PET-OMat-S+D3(BJ) (machine-learned potential) run on In2Sb2TeSe5, sheet finished: mixing energy relative to isostructural InSbTe₃ and InSbSe₃ sheets = 17.32 meV per atom
DFT-HSE06 run on Sn₂Ge₂H, sheet, Br substitution at the outermost H sites finished: calculated VBM–CBM gap = 0.27 eV
MACE-MPA-0 (machine-learned potential) run on cubic Mo₃Ru in Fm-3m, No. 225 finished: B0 = 273 GPa
DFT-PBEsol run on monoclinic Hg₂ZnTe₃ in C2, No. 5 finished: lattice parameter a = 7.431 angstrom, unit-cell parameter b = 4.571 angstrom, c lattice constant = 10.05 angstrom
DFT-PBE run on monoclinic CoNi₃Si₄ in P2₁/m, No. 11, (100) surface, slab thickness = 7.7 Å finished: work function φ = 5.02 eV
DFT-r2SCAN run on Bi₂InSbTe₆, neutral vacant Te site (VTe) (next to 2 Bi and 1 In) in a sheet, calculated in a cell of 20 atoms finished: distance between the outermost atomic planes = 7.596 angstrom, average nearest-neighbor outward relaxation at the defect site = 0.003 angstrom, maximum atomic displacement in the host lattice = 0.525 angstrom
DFT-PBEsol run on MgCuAl₂, (001) film, ~7 Å thick finished: lattice parameter a = 3.959 angstrom, unit-cell parameter b = 9.224 angstrom, avg. NN distance rNN = 2.483 angstrom, distance between the outermost atomic planes = 6.104 angstrom
PBE+D3(BJ) run on monoclinic In₂SeS in Cm, No. 8, sheet, 1-layer (remark: doubtful) finished: valence band maximum below the vacuum level = 6.14 eV
DFT-PBE run on monoclinic ZnSn₂O₃ in Cm, No. 8 finished: density = 5.671 g/cm3, avg. NN distance rNN = 2.140 angstrom, lattice parameter a = 9.585 angstrom, unit-cell parameter b = 5.474 angstrom, c lattice constant = 8.422 angstrom, angle β between the conventional lattice vectors a and c = 111.6 deg
PET-OMat-S (machine-learned potential) run on trigonal Pb₂SiGeSn₂ in P3m1, No. 156 finished: ΔEf = 0.24 eV per atom
DFT-PBE run on orthorhombic ScTaPb₄ in F222, No. 22 finished: mean atomic volume = 25.1 Å3/atom
DFT-PBE run on orthorhombic NiGe, (001) surface, slab thickness = 5.7 Å (remark: doubtful: it includes the strain energy of another functional's geometry) finished: surface energy σ = 1.38 J/m2
DFT-PBEsol run on cubic Au in Im-3m, No. 229, (110) surface, slab thickness = 9.2 Å (remark: doubtful) finished: DOS near EF (about ±0.2 eV) = 0.312 states/eV per atom
PET-OMAD-S (machine-learned potential) run on HfZrSe3Te in P3m1, neutral Hf vacancy, 24-atom cell, from the pure elements (remark: doubtful: it includes the strain energy of another functional's geometry) finished: defect formation energy = 4.71 eV
RPBE run on In4Ga2Al3Sb3As6 in Cm finished: calculated VBM–CBM gap = 0.00 eV
DFT-r2SCAN run on orthorhombic TiNiGeSi in Pmn2₁, No. 31 finished: ΔEf = -0.39 eV per atom
rSCAN run on Tl2O, sheet finished: valence band maximum below the vacuum level = 5.06 eV
DFT-PBEsol run on monoclinic In₅GaP₃As₃ in Cm, No. 8 (remark: doubtful: the gap is so narrow that the bands may be crossed or inverted) finished: calculated VBM–CBM gap = 0.09 eV
DFT-PBE run on BP, neutral vacant P site (VP) in a sheet, calculated in a cell of 32 atoms finished: net spin magnetisation per cell = 1 Bohr magnetons, maximum atom-resolved spin moment = 0.056 Bohr magnetons
DFT (LDA) run on monoclinic InAl₃PAs₃ in Cm, No. 8, Sn on the In site (SnIn), 1 of 4 replaced (remark: doubtful: it includes the strain energy of another functional's geometry) finished: ΔE_sub = 1.05 eV
DFT-PBEsol run on CsRbB2C14 in Imm2 finished: hole conductivity effective mass (directional harmonic mean) = 0.098 m_0, energy of mixing ΔE_mix (reference states: CsBC₇ and RbBC₇, both in space group Amm2) = 0.586 meV per atom
DFT-PBE run on rock-salt CsCl in Fm-3m finished: mean atomic volume = 44.1 Å3/atom; vs experimental value: volume = 43.24 Å³/atom (diffraction)
DFT-PBEsol run on hexagonal TiSiC₂ in P6₃mc, No. 186 finished: calculated direct gap Eg,dir = 0.987 eV
DFT (LDA) run on In2AlSb3 in P3m1, (11-20) surface, 6.8 Å film finished: E_vac − E_CBM = 4.66 eV
SCAN run on triclinic MoWV₂O₈ in P1, No. 1 (remark: doubtful: it includes the strain energy of another functional's geometry) finished: ΔEf = -2.37 eV per atom
MS2 run on α-Si3N4 in P31c, C substituting for N (site 4 of 4), 1 in 16 (remark: doubtful: it includes the strain energy of another functional's geometry) finished: ΔE_sub = 3.73 eV
DFT-PBE run on rhombohedral Pb₂SSe in R-3m, No. 166 finished: lattice parameter a = 4.315 angstrom, c lattice constant = 21.14 angstrom, density = 7.677 g/cm3, avg. NN distance rNN = 3.033 angstrom, minimum distance between any two atoms = 3.013 angstrom
PBE+D3 run on tetragonal SrAuSi₃ in I4mm, No. 107, neutral N interstitial (Nᵢ), biaxial ε∥ = +0.75%, (001) plane in the ordered lattice's basis, cell size 25 atoms, μi at pure-element values (remark: doubtful: it includes the strain energy of another functional's geometry) finished: defect formation energy = -0.20 eV
r2SCAN+D3(BJ)-ATM run on cubic LaY₃Al₄O₁₂ in Im-3m, No. 229 finished: mean atomic volume = 10.1 Å3/atom
DFT (LDA) run on hexagonal diamond Sn finished: DOS near EF (about ±0.2 eV) = 0.048 states/eV per atom
PBEsol+SOC run on In in Im-3m, (110) surface, 16.2 Å film finished: DOS near EF (about ±0.2 eV) = 0.554 states/eV per atom
DFT-PBEsol run on rhombohedral LiMg₂Pt in R-3m, No. 166, In on the Li site (InLi), biaxial ε∥ = +2% on (111), doping level 1/8 finished: DOS near EF (about ±0.4 eV) = 0.350 states/eV per atom